rVV10 predicts that C10H12N2O8S2 [#2] (at p = 0.5 GPa) has a mean atomic volume of 10.0 A^3/atom. As measured, C10H12N2O8S2 (P-1) at ambient pressure has a volume of 10.53 Å³/atom (diffraction).
DFT-PBEsol predicts that Mg2RuH6 [Fm-3m] (at 3 GPa) has a m_e* of 0.69 m_0.
DFT (r2SCAN) gives Sb6TeSe3 [Pm] (+3.6% biaxial strain in the (100) plane, other dimensions held) a DOS within ~0.2 eV of E_F of 0.393 states/eV per atom, a strain energy of 16.46 meV/atom and an average in-plane normal stress (+ tensile, − compressive) of 2.296 GPa.
PET-OMat-S (machine-learned potential) predicts that Rb2GeBr2I2 [#139] (+1% isotropic strain within the (001) plane) has a strain energy of 0.916 meV/atom and an average in-plane normal stress (+ tensile, − compressive) of 0.344 GPa.